First-principles data

At the rev-vdW-DF2 level, dolomite CaMgC₂O₆ [No. 148] (uniaxially strained by +0.8% along [112̄0]) shows a volume of 10.9 Å³ per atom. Experimentally, unstrained CaMgC2O6 (R-3) has a volume of 10.71 Å³/atom (diffraction).